Computed values

RbZn2BO3Cl2 [R32], Cd substituting for Zn, 7.14% Cd; HSE06 hybrid DFT; calculated widest gap near the Fermi level: 5.370 eV; calculated gap between filled and empty levels: 5.370 eV; vs experiment: undoped RbZn2BO3Cl2 (R32): optical gap 6.26 eV (UV absorption)
Ba3CaF8 [I4/mmm], neutral F vacancy, 24-atom cell; PBEsol+D3 (remark: doubtful); net spin moment of the cell: 0.003 μB; largest spin moment on one atom: 0.000 μB
Ti3V2C5 [C2/m]; WC; density of states within about 0.4 eV of the Fermi level: 0.344 states/eV per atom
Sn3Pt2S10 [C2/m, no. 12], atomically thin sheet, 2 layers; r2SCAN+rVV10; calculated smallest direct gap: 1.898 eV